With DFT-PBEsol, we obtain for ordered Ba0.5Ca0.5AgAs (P-3m1, #164) (ε_biax = -2% in the (11-20) plane) a wavenumber of the lowest-lying optical phonon at the Brillouin zone centre (negative if imaginary) of 16.00 1/cm.
With DFT-r2SCAN, we obtain for WFeB4 (Immm, #71) a DOS within ~0.2 eV of EF of 0.376 states/eV per atom, a spin polarisation of the electronic states near the Fermi level of -8.32 % and a largest single-site spin moment (m_max) of 3.175 μ_B.
Calculations on Ga2B2N3As (Cm, #8) with DFT-HSE06 yield a calculated VBM–CBM gap of 0.93 eV.
With r²SCAN+D3(BJ), we obtain for Po3TeCl4 (Cm, #8) (remark: doubtful) a harmonic mean of the directional hole effective masses of 1.336 m_0.
Calculations on ordered InSbS1.5Se1.5 (R3m, #160) with rVV10 (remark: without LO-TO splitting) yield a highest Γ-point phonon frequency of 255 1/cm.
With AM05, we obtain for RhLiNa2H6 (P-3m1, #164) (ε_biax = -1.6% in the (0001) plane) a wavenumber of the lowest-lying optical phonon at the Brillouin zone centre (negative if imaginary) of 135.9 1/cm.
Calculations on Sn2CN4 (Aea2, #41) (+1.2% [001] uniaxial strain) with DFT-PBEsol (remark: without LO-TO splitting) yield a highest Γ-point phonon frequency of 2157 1/cm.
With DFT-PBEsol, we obtain for Ru3Zr5 (P4/mmm, #123) (-1.5% [110] uniaxial strain) a DOS within ~0.2 eV of EF of 0.701 states/eV per atom, a strain energy Es of 2.025 meV atom⁻¹ and a tension-positive uniaxial stress of -2.372 GPa.
Calculations on PdPtCuTa (I-4m2, #119) with DFT-PBEsol yield a wavenumber of the lowest-lying optical phonon at the Brillouin zone centre (negative if imaginary) of 128.4 1/cm, a phonon-limited basal-plane resistivity at 300 K of 42.73 micro-ohm cm, a phonon-limited resistivity along the c axis at 300 K of 144.1 micro-ohm cm, a λ of 0.719 and an electron MFP at 300 K of 3.273 nm.
Calculations on AlGa4In2Sb7 (Imm2, #44) with PET-OMAD-S+D3(BJ) (machine-learned potential) yield a bulk modulus of 51 GPa.
Calculations on ordered Ta0.5Nb0.5Co2Al3 (I4/mmm, #139) with DFT-HSE06 yield a volume of 12.9 Å³ per atom.
Calculations on Ti2N2O (C2/m, #12) with DFT-HSE06 yield a calculated VBM–CBM gap of 1.54 eV.
Calculations on CuGeSbTe (R3m, #160) with r²SCAN+SOC yield a DOS within ~0.2 eV of EF of 0.175 states/eV per atom and an average band velocity magnitude at EF of 4.763 10⁵ m/s.
Calculations on Zr2SeS (Imma) with DFT-r2SCAN yield a DOS within ~0.2 eV of EF of 0.703 states/eV per atom.
Calculations on TiAs (P63/mmc) with DFT-r2SCAN yield a volume of 17.3 Å³ per atom.
Calculations on Pt2NaS3 (R-3m, #166) (same cell size and shape as NaPt2Se3) with r²SCAN0 yield a calculated VBM–CBM gap of 2.69 eV.
Calculations on CuBa2O2F2 (I4/mmm, #139) with SevenNet-l3i5 (machine-learned potential) yield a bulk modulus of 76 GPa.
With DFT-PBEsol, we obtain for In2Ba3As3P (C2, #5) a bulk modulus of 41 GPa.
Calculations on TaHf3S6Te2 (C2/m, #12) with M11-L yield a DOS within ~0.4 eV of EF of 0.399 states/eV per atom.
Calculations on SnMnNa2S4 (I-4, #82) with PBE0 yield a calculated VBM–CBM gap of 3.78 eV. Experiment gives NaSn0.5Mn0.5S2 (alloy, trigonal, R-3m) a band gap of 0.7 eV.
With DFT-r2SCAN, we obtain for ordered SnS0.125Se0.375Te0.5 (R-3m, #166) a calculated VBM–CBM gap of 0.00 eV.
Calculations on V3TaRu2 (P4/mmm) with PET-OMAD-S (machine-learned potential) yield a wavenumber of the lowest-lying optical phonon at the Brillouin zone centre (negative if imaginary) of 102.6 1/cm.
Calculations on PbSiC (Imm2, #44) with DFT-HSE06 yield a wavenumber of the lowest-lying optical phonon at the Brillouin zone centre (negative if imaginary) of 56.76 1/cm.
Calculations on AlOsMn (P4/nmm, #129) with DFT-r2SCAN yield a bulk modulus of 259 GPa.
With DFT (LDA), we obtain for Mn3Sn (Pm-3m) (remark: not the ground state) a total magnetic moment per atom of 2.32 μB per atom.
Calculations on ilmenite-type NbLiO3 (R-3, #148) (ε_biax = +1% in the (11-20) plane) with M06-SX yield a calculated VBM–CBM gap of 6.21 eV. Measurements on unstrained NbLiO3 (ferroelectric, R3c) find an optical gap of 3.78 eV (direct, optical absorption).
Calculations on Ca2RuGa3 (R-3m) with DFT-r2SCAN yield a unit cell dimension a of 5.502 Å, a c-axis lattice parameter of 12.97 Å, a ρ_calc of 5.722 g/cm^3, a nearest-neighbor distance averaged over all atoms of 2.821 Å and a mean nearest-neighbour (NN) distance of calcium for a coordination number of 16 of 3.221 Å.
Calculations on Nb2MgO6 (Amm2, #38) with DFT-PBEsol yield a ΔEf of -2.62 eV per atom. In experiments on Nb2MgO6 (Pbcn), the formation enthalpy is -2576 kJ/mol, or -2.966 eV/atom (powder, DSC heat of reaction of MgO with Nb2O5).
Calculations on PdNi3V8 (C2/m, #12) with DFT-r2SCAN yield a ρ_calc of 7.613 g/cm^3, a nearest-neighbor distance averaged over all atoms of 2.510 Å, a unit cell dimension a of 7.795 Å, a unit-cell parameter b of 6.512 Å, a c-axis lattice parameter of 6.243 Å and a lattice angle β of the conventional cell of 108.2 deg.
With DD-r²SCANH+SOC, we obtain for BaPbZr2O6 (Imm2) a calculated VBM–CBM gap of 5.14 eV.
Calculations on ScCsGeBr6 (P312, #149) (at a pressure of 4 GPa) with DFT-PBEsol yield a volume of 30.4 Å³ per atom.
With r²SCAN+rVV10, we obtain for MnNiPdO6 (P312) a ΔEf of -1.11 eV per atom.